Calculated properties

Formula & Space group & Case & experimental value & Method & Remark & Result \\
\hline
Cu3Au-type Pd$_3$Sn & - & $\mathrm{Bi_{Sn}}$ center, 1/8 substitution & - & revTPSS & - & calculated gap between filled and empty levels 0.000 eV \\
2H-tungsten diselenide & P6$_3$/mmc, hexagonal & neutral $\mathrm{O_{i}}$ center, supercell of 24 atoms, under tungsten-rich conditions & - & PBE+D3(BJ) & - & formation energy -0.06 eV \\
(1 0 0) orthorhombic PtNiGeSi surface & Pmn2$_1$, orthorhombic & 3.5 Å thick & - & PBEsol & - & work function 4.87 eV \\
(0 0 1) CrB-type scandium monosilicide surface & Cmcm, orthorhombic & 12.7 Å thick & - & PBEsol & - & density of states within about 0.2 eV of the Fermi level 0.655 states/eV per atom \\
(1 0 0) orthorhombic ordered Cd$_{0.8}$Zn$_{0.2}$S$_{0.4}$Se$_{0.6}$ surface & Imm2, orthorhombic & 8.3 Å thick & - & Stillinger-Weber (force field) & - & surface energy 0.85 J/m² \\
(10-10) trigonal Sc$_2$VN$_3$ surface & P-3m1, trigonal & 8.0 Å thick & - & r²SCAN+D3(BJ) & - & surface energy 3.00 J/m² \\
Nb3N5 & Cmcm & (001) surface, 15.5 Å film & - & LDA & doubtful: it includes the strain energy of another functional's geometry & surface energy 1.92 J/m² \\
Nb2Se3Te & P3m1 & neutral Se vacancy (site 1 of 3), under +1% of biaxial strain in the (0001) plane, 24-atom cell, from the pure elements & - & LDA & doubtful: it includes the strain energy of another functional's geometry & formation energy 2.70 eV \\
PbHgS2 & R3m & (11-20) surface, 4.1 Å film & - & LAK & doubtful: it includes the strain energy of another functional's geometry & surface energy 0.13 J/m² \\
monoclinic MnFeTa$_2$O$_8$ & Cm, monoclinic & - & - & PBE & - & calculated band gap 0.00 eV \\
rhombohedral CrPI & R3m, rhombohedral & nanosheet, 4L & - & rev-vdW-DF2 & - & magnetic moment 0.67 μB per atom \\
β-gallium(II) sulfide & P6$_3$/mmc, hexagonal & - & - & LDA & - & electron effective mass 0.61 electron masses \\
hexagonal In$_7$Bi & P-6m2, hexagonal & $\mathrm{Pb_{In}}$ center (site 3 of 3), 7.14% Pb-doped & - & PBEsol & doubtful: the k-mesh, or the interpolation on it, may be too coarse & density of states within about 0.4 eV of the Fermi level 0.457 states/eV per atom \\
Si3CSn2 & Imm2 & (010) surface, 11.8 Å film & - & PBE & doubtful & density of states within about 0.2 eV of the Fermi level 0.224 states/eV per atom \\
tetragonal Si$_3$CGe$_2$ & I-4m2, tetragonal & - & - & GFN1-xTB (tight binding) & - & density of states within about 0.4 eV of the Fermi level 0.076 states/eV per atom \\
CdHgTe2 & P3m1 & (11-20) surface, 9.2 Å film & - & HSE06+D4 & - & calculated band gap 1.92 eV \\
orthorhombic Ba$_2$OI$_2$ & Ibam, orthorhombic & neutral $\mathrm{Li_{i}}$ center, vs. pure elements, 30 atoms/cell & - & r²SCAN+D4 & doubtful: it includes the strain energy of another functional's geometry & formation energy 1.56 eV \\
trigonal In$_3$Al$_3$SbP$_2$As$_3$ & P31m, trigonal & - & - & HSE06@PBE & - & calculated band gap 1.48 eV \\
(0001) β-tin nitride surface & P6$_3$/m, hexagonal & 3.5 Å thick & - & PBE & - & surface energy 0.79 J/m² \\
trigonal Ru$_2$PtNi & P3m1, trigonal & - & - & LDA & doubtful: it includes the strain energy of another functional's geometry & formation energy 0.04 eV per atom \\
MoFe3 & P63/mmc & neutral Mo vacancy, 24-atom cell & - & PBEsol & - & mean outward shift of the defect site's first shell of neighbours -0.067 Å; largest shift of a host atom 0.092 Å \\
cubic HfGe$_2$N$_4$ & Fd-3m, cubic & - & - & vdW-DF-C09 & doubtful: it includes the strain energy of another functional's geometry & formation energy -0.75 eV per atom \\
(0 1 0) orthorhombic tantalum pentoxide surface & Cmmm, orthorhombic & 13.1 Å thick & Ta2O5 (phase not stated): electron affinity = 3.3 eV & PBE & - & electron affinity 4.67 eV \\
monoclinic ZrTi$_5$N$_6$ & C2/m, monoclinic & - & - & vdW-DF-C09 & doubtful: it includes the strain energy of another functional's geometry & formation energy -2.22 eV per atom \\
(0 1 0) orthorhombic CoNiSi$_2$ surface & Pmc2$_1$, orthorhombic & 11.5 Å thick & - & PBEsol & - & work function 4.25 eV \\
Cu2CdTiS4 & I-42m & (100) surface, 5.4 Å film & - & PET-OMat-S (machine-learned potential) & - & surface energy 0.60 J/m² \\
tetragonal Ba$_2$TiNbO$_6$ & P4/mmm, tetragonal & - & - & r²SCAN+SOC & - & density of states within about 0.4 eV of the Fermi level 0.224 states/eV per atom \\
Ta3Sb & Pm-3n & - & - & AM05 & - & density of states within about 0.4 eV of the Fermi level 0.453 states/eV per atom \\
tetragonal BaPbSr$_2$Hf$_4$O$_{12}$ & P4/mmm, tetragonal & - & - & PBE & doubtful & hole mass (harmonic mean over directions) 1.422 m_e \\
(1 1 0) zinc-blende ZnSe surface & F-43m, cubic & 14.2 Å thick & electron affinity = 4.12 eV ((110) face, photoemission ionisation energy minus band gap) & HSE06@PBE & - & electron affinity 3.84 eV \\
tetragonal ordered Hf$_{0.5}$Zr$_{0.5}$O$_2$ & I4$_1$/a, tetragonal & neutral $\mathrm{V_{Hf}}$ center, vs. pure elements, 24 atoms/cell & - & r²SCAN+rVV10 & - & formation energy 17.35 eV \\
(0 1 0) monoclinic ordered Ga$_{0.25}$Al$_{0.75}$ surface & C2/m, monoclinic & 8.8 Å thick & - & PBE & - & surface energy 0.84 J/m² \\